hexagonal NiS, relaxed from P63/mmc by GGA-PBEsol => electronic density of states near the Fermi level (within about 0.2 eV) 0.661 states/eV per atom, Fermi-surface average of v<sub>F</sub> 3.348 10⁵ m/s
Bi1 Fe1 O3 (space group No. 161) by r²SCAN => electronic density of states near the Fermi level (within about 0.2 eV) 0.381 states/eV per atom, spin polarisation near the Fermi level -45.55 %, largest atomic spin magnetic moment 3.407 μB [expt.: ordered moment = 3.8 μB (for Fe, approximate)]
Hf3 N4 Zr1 (space group No. 44) by LDA (VWN) => electronic density of states near the Fermi level (within about 0.2 eV) 0.252 states/eV per atom
HfTiB4 (space group P6/mmm), +3.6% uniaxial strain along [0001] by LAK => electronic density of states near the Fermi level (within about 0.2 eV) 0.111 states/eV per atom, energy relative to the unstrained structure 16.02 meV per atom, uniaxial stress (tension positive) 14.81 GPa
δ-VN by GGA-PBE => electronic density of states near the Fermi level (within about 0.2 eV) 0.860 states/eV per atom, Fermi-surface average of v<sub>F</sub> 4.367 10⁵ m/s
VWCN (space group R3m), +2% uniaxial strain along [0001], other dimensions held by r²SCAN => electronic density of states near the Fermi level (within about 0.2 eV) 0.415 states/eV per atom, Fermi-surface average of v<sub>F</sub> 4.693 10⁵ m/s, energy relative to the unstrained structure 5.031 meV per atom, uniaxial stress (tension positive) 8.286 GPa
ThCr2Si2-type LaCo<sub>2</sub>P<sub>2</sub> by RPBE => electronic density of states near the Fermi level (within about 0.2 eV) 0.708 states/eV per atom, spin polarisation near the Fermi level 39.56 %, largest atomic spin magnetic moment 0.408 μB [expt.: ordered moment = 0.46 μB (single crystal, for Co, 2 K, spontaneous magnetisation per Co)]
Se (space group No. 55) by r2SCAN+D3(BJ) => electronic density of states near the Fermi level (within about 0.2 eV) 0.452 states/eV per atom
Co1 Fe2 Ni1 (space group No. 10) by LDA => electronic density of states near the Fermi level (within about 0.2 eV) 1.491 states/eV per atom, Fermi-surface average of v<sub>F</sub> 2.256 10⁵ m/s, spin polarisation near the Fermi level 10.28 %, largest atomic spin magnetic moment 1.899 μB
Hg2 Si2 Sr1 (space group No. 139) by r2SCAN+D4 => electronic density of states near the Fermi level (within about 0.2 eV) 0.184 states/eV per atom
Al3 Ir1 Mn3 Sn1 (space group No. 187) by LDA => electronic density of states near the Fermi level (within about 0.2 eV) 0.709 states/eV per atom, spin polarisation near the Fermi level 9.15 %, largest atomic spin magnetic moment 1.782 μB
Ba1 Cl1 P1 Ti1 (space group No. 160), in the BaHfPCl lattice by GGA-PBE (remark: doubtful) => electronic density of states near the Fermi level (within about 0.2 eV) 0.571 states/eV per atom
Ge1 Mo1 Si1 (space group No. 107) by WC => electronic density of states near the Fermi level (within about 0.2 eV) 0.127 states/eV per atom
PbSrNb2O6 (space group P4/mmm), on the lattice of BaSrNb2O6 by GGA-PBE => electronic density of states near the Fermi level (within about 0.2 eV) 0.330 states/eV per atom
NiAs-type MoN (space group No. 194) by r2SCAN+rVV10 => electronic density of states near the Fermi level (within about 0.2 eV) 0.443 states/eV per atom, Fermi-surface average of v<sub>F</sub> 7.282 10⁵ m/s
C3 Ge2 Pb1 (space group No. 156), -0.75% axial strain in the [0001] direction by r²SCAN => electronic density of states near the Fermi level (within about 0.2 eV) 0.126 states/eV per atom, energy relative to the unstrained structure 0.611 meV per atom, uniaxial stress (tension positive) -1.912 GPa
C2 Re1 (space group No. 194) by GGA-PBE => electronic density of states near the Fermi level (within about 0.2 eV) 0.394 states/eV per atom
Mo2 Si1 (space group No. 140) by GGA-PBEsol => electronic density of states near the Fermi level (within about 0.2 eV) 0.759 states/eV per atom
Tl2Cu2Cl3Br3 (space group Cm) by GGA-PBEsol => electronic density of states near the Fermi level (within about 0.2 eV) 0.637 states/eV per atom
beta-AuSe, initially C2/m, polymorph 1 by PBE+D4 => electronic density of states near the Fermi level (within about 0.2 eV) 0.204 states/eV per atom
Au1 Ge2 In2 Pt1 (space group No. 166), +1.6% axial strain in the [11-20] direction by LDA => electronic density of states near the Fermi level (within about 0.2 eV) 0.399 states/eV per atom
hexagonal ReB<sub>2</sub> (space group No. 194) by GGA-PBEsol => electronic density of states near the Fermi level (within about 0.2 eV) 0.212 states/eV per atom
Al5 Ni1 (space group No. 12) by LAK => electronic density of states near the Fermi level (within about 0.2 eV) 0.357 states/eV per atom
C1 Mo3 N3 Ti1 (space group No. 156), (0001) in-plane biaxial strain of -0.8% by vdW-DF-cx => electronic density of states near the Fermi level (within about 0.2 eV) 0.300 states/eV per atom, energy relative to the unstrained structure 2.847 meV per atom, direction-averaged in-plane stress σ<sub>ip</sub> (positive for tension) -5.998 GPa